DFT-PBEsol gives hexagonal Co$_4$Ni$_3$ (#176) a heat of formation of 0.0 eV/atom. r2SCAN+rVV10 predicts that chalcopyrite ZnGeSb$_2$ (#122) has a heat of formation of 0.0 eV/atom. DFT (r2SCAN) gives orthorhombic NbAu$_3$ (#59) a bulk elastic modulus of 182 GPa. DFT (r2SCAN) gives the orthorhombic Ca$_2$Ni$_3$Si$_5$ (321) surface (#72) (no spin) an E$_{vac}$ − E$_F$ of 4.0 eV. r2SCAN+rVV10 predicts that tetragonal Ba$_7$SrTi$_8$O$_{24}$ (#107) has a mass density of 5.95 g/cm³, a formation energy ΔE$_{cp}$ relative to the most competing phases of 3 meV atom⁻¹ and a cohesive energy E$_c$ of 6.62 eV/atom. DFT (r2SCAN) gives interstitial Cl in MnP-type NiSi (Pnma) (remark: with the framework broken) an E$_b$ of one added Cl atom of -4.67 eV. DFT (r2SCAN) gives monoclinic Mg$_6$Pt$_5$Cu (#10) a magnetization M of 0.0 μB per atom. G0W0@r2SCAN (with r2SCAN's spin-orbit coupling added) gives orthorhombic ordered CdTe$_{0.5}$S$_{0.5}$ (#26) a calculated direct QP gap (G₀W₀+SOC) of 1.67 eV and a calculated offset of the smallest direct gap above the band gap in G0W0 with SOC of 0.00 eV. hybrid DFT (HSE06) gives triclinic Fe$_{11}$O$_{12}$ (#2) a magnetization M of 0.3 μB per atom. DFT (r2SCAN) gives monoclinic SrReN$_3$ (#15) a mass density of 6.21 g/cm³, a formation energy ΔE$_{cp}$ relative to the most competing phases of 0 meV atom⁻¹ and a cohesive energy E$_c$ of 5.43 eV/atom. DFT (LDA) gives monoclinic ScHf$_5$N$_6$ (#12) a mass density of 12.76 g/cm³, a formation energy ΔE$_{cp}$ relative to the most competing phases of 2 meV atom⁻¹ and a density of states at the Fermi energy of 0.28 per eV per atom. spin-polarised G0W0@HSE06 (with r2SCAN+U's spin-orbit coupling added) gives α-manganese(II) sulfide (start: HSE06) a HSE06+G0W0 band gap with spin-orbit coupling of 3.40 eV, a conduction band edge spin splitting (HSE06+G0W0 with SOC) of 0.00 eV and an offset of the lowest unoccupied d level above the conduction band edge from HSE06-based G₀W₀ including spin-orbit coupling of 0.00 eV. r2SCANh predicts that triclinic KAg$_7$Cd$_4$Si$_4$S$_{16}$ (#1) has a heat of formation of -0.7 eV/atom. DFT (r2SCAN) predicts that orthorhombic MgCuZn (#74) has a volume of 15 A^3/atom. DFT (r2SCAN) gives Nb5C4 (I4/m) a G-modulus of 163 GPa and a Young's modulus E of 404 GPa. DFT (r2SCAN) predicts that the trigonal Nd$_3$MgIn$_2$ (11$\bar{2}$0) surface (#164) has a surface energy γ of 0.9 J/m^2. G0W0@r2SCAN (with r2SCAN's spin-orbit coupling added) predicts that monoclinic Sb$_3$AsTe$_6$ (#11) has a calculated direct QP gap (G₀W₀+SOC) of 0.35 eV and a calculated offset of the smallest direct gap above the band gap in G0W0 with SOC of 0.07 eV. DFT (r2SCAN) predicts that the orthorhombic Rb$_2$TaNiSe$_4$ (10$\bar{1}$) surface (#70) has a surface energy γ of 0.1 J/m^2. r2SCAN+U gives fresnoite-type K$_2$V$_3$O$_8$ a heat of formation of -2.5 eV/atom. r2SCAN, against HSE06's band edges predicts that Ag in an interstitial position in monoclinic InGa$_2$AlO$_6$ (#15) has a depth of the deepest CTL from the closest band edge of 0.75 eV. DFT (r2SCAN) gives the (10-11) surface of CaCu2S2 (P-3m1) a surface energy γ of 0.4 J/m^2. DFT (r2SCAN) gives the Th2Zn17-type Sm$_2$Fe$_{15}$Al$_2$ (21$\bar{3}$1) surface a surface energy γ of 1.9 J/m^2. r2SCAN+rVV10, against HSE06's band edges predicts that a vacancy on the Sr sublattice in orthorhombic Sr$_2$OCl$_2$ (#72) has a donor depth below E$_c$ of 4.17 eV, an acceptor ionization energy of 1.97 eV and a depth of the deepest CTL from the closest band edge of 2.16 eV. r2SCAN+rVV10 gives HP-LaPtSn a heat of formation of -1.2 eV/atom. r2SCAN+rVV10 gives triclinic IrSb$_{16}$Si$_{15}$Te$_{48}$ (#1) (remark: the magnetic order is undecided) a magnetization M of 0.0 μB per atom. r2SCAN+rVV10 predicts that TaIr2Te2 (Pbam) has a magnetization M of 0.0 μB per atom. PBEsol ΔSCF, scaled to measurement gives cubic strontium fluoride (#225) an estimated E$_{abs}$ (Ce³⁺, lowest 4f→5d) of 4.12 eV. DFT (r2SCAN) predicts that monoclinic Hf$_3$CuGa$_3$ (#12) (face: (2 0 -1)) has a (20$\bar{1}$) surface energy (lowest-energy termination) of 1.66 J/m^2. DFT (r2SCAN) gives rhombohedral ScW(PO$_4$)$_3$ (#148) a mass density of 3.55 g/cm³, a formation energy ΔE$_{cp}$ relative to the most competing phases of 0 meV atom⁻¹ and a cohesive energy E$_c$ of 5.91 eV/atom. r2SCAN+rVV10 gives trigonal Ho$_3$SnSe$_2$ (#164) a heat of formation of -1.6 eV/atom. DFT (r2SCAN) gives the Ti$_2$AlC MAX phase (0001) surface (remark: on the Al side of (0001), nearest to Al) an energy barrier for H$_2$O dissociation from the molecularly adsorbed state (r²SCAN) of 0.49 eV and a r²SCAN transition state energy for dissociative chemisorption of H$_2$O of -0.071 eV. r2SCAN+rVV10 gives orthorhombic LaSc$_2$O$_4$ (#63) a magnetization M of 0.0 μB per atom.